Measurements on Al (Fm-3m) find a volume of 16.60 Å³/atom (diffraction).
Task: estimate the PET-OMAD-S (machine-learned potential) result for dhcp Al.
Answer: cell volume per atom 16.2 A^3/atom

In the lab, ScAlO3 (Pnma) shows a volume of 9.30 Å³/atom (283 K, diffraction).
Q: What does AM05 give for ScAlO3 (R3c)?
A: The cell volume per atom is 9.8 A^3/atom.

Task: estimate the PET-OMat-S (machine-learned potential) result for ordered Ga0.5Al1.5BN3 (#157).
Answer: enthalpy of formation -1.03 eV per atom

Task: estimate the PET-OMat-S+D3(BJ) (machine-learned potential) result for AuSi2N3 (#36) (biaxially strained by +2.4% in the (100) plane).
Answer: elastic strain energy 14.06 meV per atom and mean in-plane stress σ∥ (positive = tensile) 8.351 GPa

Task: estimate the r2SCAN+SOC result for Ag11CuSn4 (Fmm2) (remark: doubtful: it includes the strain energy of another functional's geometry).
Answer: enthalpy of formation 0.04 eV per atom

Q: What does MACE-MPA-0 (machine-learned potential) give for Mn2Fe3Pt4Ni3 (#38)?
A: The enthalpy of formation is -0.15 eV per atom.

As measured, Hf3N4 (cubic (c-Hf3N4), I-43d) has a band gap of 1.8 eV.
Task: estimate the HSE06@PBE result for Hf3N4 (I-43d).
Answer: computed direct band gap 3.070 eV

Q: What does DFT (PBE) give for SnGe2Se3 (#12) (biaxially strained by +0.75% in the (010) plane)?
A: The cell volume per atom is 24.7 A^3/atom.